First-principles data

TaOSe in Cmmm | PBE (remark: without LO-TO splitting) | maximum zone-center phonon frequency (no LO-TO splitting): 593 cm-1
NaLaTi2O6 in Fm-3m | MACE-MPA-0 (machine-learned potential) | G_Hill: 102.6 GPa | modulus of elasticity (Hill average): 260.7 GPa | ΔE relative to P4/mmm: 38.47 meV/atom | Voigt-Reuss-Hill Poisson ratio ν_VRH: 0.271 | polycrystalline P-wave velocity: 8.132 km/s | shear sound speed (polycrystalline): 4.559 km/s
RbAgGeF6 in P3m1 | SevenNet-l3i5 (machine-learned potential) | atomic volume: 17.1 Å3/atom
HfN in P63/mmc, +1.2% uniaxial strain along [0001] | r2SCAN | lowest Γ-point phonon frequency excluding acoustic modes (imaginary reported as negative): 124.8 cm-1
NaGe2 in P-3m1 | PET-OMAD-S (machine-learned potential) | formation enthalpy: -0.06 eV/atom
TiSO5 in Pnma, (001) biaxial strain, ε = -1.6% | PBEsol | a-axis length: 10.93 Å | lattice constant b: 5.171 Å | unit-cell edge length c: 6.689 Å | crystallographic density Dx: 2.809 g/cm³ | ⟨dNN⟩: 1.557 Å | shortest S–neighbor distance in the first coordination shell: 1.461 Å [experimental value: TiSO5 (Pnma): a = 10.953, b = 5.152, c = 6.426 Å (298 K, diffraction, on the paper's own axes); unstrained TiSO5 (orthorhombic, Pmn21): density 2.96 g/cm³]
simple cubic Bi in Pm-3m | SevenNet-l3i5 (machine-learned potential) | atomic volume: 35.2 Å3/atom [experimental value: Bi (R-3m): volume 35.38 Å³/atom (diffraction)]
rhombohedral BaTiO3 | GW (G₀W₀@LDA) | theoretical band-gap energy: 4.34 eV [experimental value: BaTiO3 (perovskite, P4mm): band gap 3.22 eV]